First-principles data

Si<sub>4</sub>Ge<sub>3</sub>Sn (Pm, no. 6) was studied in r²SCAN (remark: without LO-TO splitting), where its highest phonon wavenumber at q = 0 (without LO–TO splitting) equals 478 cm^-1.
magnesium hafnate (R32, no. 155) was studied in GGA-PBEsol, where its incompressibility equals 155 GPa.
Within DSH, Sr<sub>3</sub>PBr<sub>3</sub> (Pm-3m, no. 221) (constrained to the Ca<sub>3</sub>PBr<sub>3</sub> lattice) is found to have a calculated bandgap of 2.45 eV.
FeNi3B2 (Fmm2) was studied in HISS (remark: not the ground state), where its mean atomic volume equals 8.8 Å3/atom.
Within r²SCAN, LaPtAl<sub>4</sub>Ge<sub>2</sub> (R-3m, no. 166) (constrained to the LaNiAl<sub>4</sub>Ge<sub>2</sub> lattice) is found to have an average DOS within approximately ±0.2 eV of the Fermi level of 0.205 states/eV per atom.
SnSTe (I212121) was studied in r²SCAN+D3(BJ)+SOC, where its mean atomic volume equals 33.6 Å3/atom.
Within r²SCAN+rVV10, HfZr<sub>3</sub>CN<sub>3</sub> (Pm-3m, no. 221) (remark: doubtful: it includes the strain energy of another functional's geometry) is found to have a formation energy per atom of -1.86 eV atom⁻¹.
Within r²SCAN+SOC, VSnO<sub>4</sub> (I4<sub>1</sub>md, no. 109) is found to have a net spin moment of 0.17 Bohr magnetons per atom.
Within GAM, SrAgPt<sub>2</sub>Sn (I-4m2, no. 119) is found to have a formation energy per atom of -0.35 eV atom⁻¹.
When Cs2LiYCl6 (Fm-3m) is measured, the band gap is 7.5 eV (estimate from optical spectroscopy). Within GW (G₀W₀@PBE), elpasolite CLYC is found to have a calculated smallest valence-to-conduction band gap at the same k-point of 7.740 eV.
Within GGA-PBEsol, PbHg<sub>2</sub>MgTe<sub>2</sub>S<sub>2</sub> (C2, no. 5) is found to have an incompressibility of 32 GPa.
Within r²SCAN, Ag2ZnGeS3Te (Cm) is found to have a lowest zone-center optical phonon frequency (negative if imaginary) of 44.02 cm^-1.